monoclinic GaIn$_3$N$_2$Sb$_2$ in Pm | optB88-vdW | density of states within about 0.2 eV of the Fermi level 0.278 states/eV per atom
cubic TiNbZn$_4$ in F$\bar{4}$3m | hybrid DFT (HSE06) | density of states within about 0.2 eV of the Fermi level 0.623 states/eV per atom
tetragonal MgY$_2$ in I4/mmm, +2.25% biaxial strain parallel to (100), zero out-of-plane strain | r²SCAN+SOC | density of states within about 0.2 eV of the Fermi level 1.354 states/eV per atom | mean Fermi velocity 2.196 10⁵ m/s | energy relative to the unstrained cell 8.392 meV/atom | mean in-plane stress, positive in tension 1.888 GPa
Sr2Zn4Ga3Sn in P-4m2 | DFT (r2SCAN) | density of states within about 0.2 eV of the Fermi level 0.341 states/eV per atom
orthorhombic BaCa$_2$Sn in Cmcm, +0.8% (001) biaxial strain | AM05 | density of states within about 0.2 eV of the Fermi level 0.565 states/eV per atom | energy relative to the unstrained cell 0.481 meV/atom | mean in-plane stress, positive in tension 0.311 GPa
tetragonal Na$_3$WO$_4$ in I$\bar{4}$2m | TM (remark: doubtful: a missing or small moment may come from starting with too little spin, or none) | density of states within about 0.2 eV of the Fermi level 0.452 states/eV per atom
Ru7Ag in Fmm2 | DFT (r2SCAN) | density of states within about 0.2 eV of the Fermi level 1.020 states/eV per atom
monoclinic Zr$_3$Ti$_2$VCu$_2$ in C2 | DFT (PBEsol) | density of states within about 0.2 eV of the Fermi level 1.116 states/eV per atom | spin polarisation near the Fermi level -4.09 % | largest spin moment on one atom 0.213 μB
WF4 in I4/mmm | DFT (LDA) | density of states within about 0.2 eV of the Fermi level 0.925 states/eV per atom | shear modulus (Hill average) 50.69 GPa | Young's modulus (Hill average) 127.8 GPa | elastic constant C11 429.0 GPa | elastic constant C12 28.41 GPa | elastic constant C13 8.98 GPa
tetragonal Cu$_3$AsTe$_4$ in I$\bar{4}$2m | hybrid DFT (HSE06) | density of states within about 0.2 eV of the Fermi level 0.127 states/eV per atom
tetragonal Ba$_2$Mg$_5$Si$_3$ in P4mm | WC | density of states within about 0.2 eV of the Fermi level 0.339 states/eV per atom
tetragonal GeSiC in I$\bar{4}$m2, +3% (001) biaxial strain | OFR2 | density of states within about 0.2 eV of the Fermi level 0.048 states/eV per atom
trigonal MnN$_2$Se$_2$ in P$\bar{3}$m1 | DFT (LDA) | density of states within about 0.2 eV of the Fermi level 0.265 states/eV per atom | spin polarisation near the Fermi level -47.37 % | largest spin moment on one atom 2.792 μB
AlB2-type chromium diboride | DFT (PBEsol) | density of states within about 0.2 eV of the Fermi level 0.866 states/eV per atom | mean Fermi velocity 2.629 10⁵ m/s | spin polarisation near the Fermi level 58.18 % | shear modulus (Hill average) 141.0 GPa | Young's modulus (Hill average) 357.3 GPa | elastic constant C11 596.4 GPa [experiment: shear modulus = 175 GPa (single crystal, 300 K, rectangular parallelepiped resonance), Young's modulus = 540 GPa, C11 = 583.7 GPa (single crystal, 300 K, rectangular parallelepiped resonance)]
tetragonal TaAgZn$_6$ in P4/mmm | DFT (PBEsol) | density of states within about 0.2 eV of the Fermi level 0.378 states/eV per atom
orthorhombic Ti$_2$Mo$_5$Co in Pmmm, uniaxially strained by +1% along [100] | HSEsol | density of states within about 0.2 eV of the Fermi level 0.543 states/eV per atom | spin polarisation near the Fermi level 20.10 % | largest spin moment on one atom 1.796 μB